First-principles data

## PtSn<sub>4</sub> intermetallic (Ccce, No. 68), (001)-oriented surface, film 12.8 angstroms in thickness
DFT (PBEsol) results
work function φ: 4.31 eV
measured: PtSn4 (orthorhombic PtSn4, Ccce): work function 4.7 eV (film, (010) face, photoemission secondary electron cut-off)

## PtNi2, (001) film, about 12 Å thick ({110} on the underlying cubic axes), with Ru for the outermost Ni
DFT (r2SCAN) results
remark: doubtful
work function φ: 4.54 eV